Within r2SCAN, Mg5ZnS6 (P4/mmm) is found to have a volume of 17 Å³/atom. MoSSe (P-3m1) was studied in vdW-DF-cx, where its volume equals 19 Å³/atom. Within vdW-DF-C09, LaGaAs2 (P3m1) (at 4 GPa) is found to have a volume of 28 Å³/atom. Within LDA, Al2InGaO6 (R3) is found to have a volume of 10 Å³/atom. CdCl2 (R-3m) was studied in r²SCAN+rVV10, where its volume equals 25 Å³/atom. In the lab, it shows a volume of 24.94 Å³/atom (diffraction). Within PBEsol, LuCuNI (P3m1) is found to have a volume of 19 Å³/atom. Within PET-OMat-S (machine-learned potential), IrNiSi2 (Pmn21) is found to have a volume of 14 Å³/atom. Within PBEsol, LuVHg (I4mm) (remark: not the ground state) is found to have a volume of 20 Å³/atom. SbGa7PAs7 (Cm) was studied in PBE+D4, where its volume equals 23 Å³/atom. CuPt-ordered GaAlAs2 was studied in GFN1-xTB (tight binding), where its volume equals 23 Å³/atom. BaCo2Si2 (P21/c) was studied in PBE, where its volume equals 18 Å³/atom. Zr3VC2N2 (R3m) was studied in PET-OMAD-S (machine-learned potential), where its volume equals 11 Å³/atom. ScB3N4 (Amm2) was studied in rVV10, where its volume equals 10 Å³/atom. Within SevenNet-l3i5 (machine-learned potential), SrFeCO2 (P4/mmm) is found to have a volume of 12 Å³/atom. Within revPBE+D3(BJ), AgBiSeTe (R3m) (biaxially strained by +2.4% in the (11-20) plane) is found to have a volume of 32 Å³/atom. inverse spinel MgGa2O4 (Imma) was studied in r2SCAN, where its volume equals 10 Å³/atom. Within MACE-MPA-0+D3(BJ) (machine-learned potential), HgO (P3221) is found to have a volume of 17 Å³/atom. In experiments on HgO (Imm2), the volume is 16.13 Å³/atom (diffraction). RuO2 (P42/mnm) (at 3 GPa) was studied in PBE, where its volume equals 11 Å³/atom. As measured, RuO2 (P42/mnm) at ambient pressure has a volume of 10.46 Å³/atom (diffraction). ZrTiN2 (P3m1) (biaxially strained by -0.5% in the (0001) plane) was studied in LDA, where its volume equals 10 Å³/atom. Within revTPSS, hcp Al is found to have a volume of 16 Å³/atom. Experiment gives Al (Fm-3m) a volume of 16.60 Å³/atom (diffraction). Within PET-MAD-S 1.6 (machine-learned potential), GeSiO4 (P-421m) (ε_[001] = +1.5%, uniaxial) is found to have a volume of 9 Å³/atom. Within LDA, orthorhombic GeTe (remark: doubtful) is found to have a volume of 25 Å³/atom. In experiments on GeTe (Fm-3m), the volume is 27.16 Å³/atom (diffraction). MgZnSe2 (R3m) (at 6 GPa) was studied in PBEsol, where its volume equals 22 Å³/atom. Sr2HfZrO6 (Fm-3m) was studied in PBE, where its volume equals 14 Å³/atom.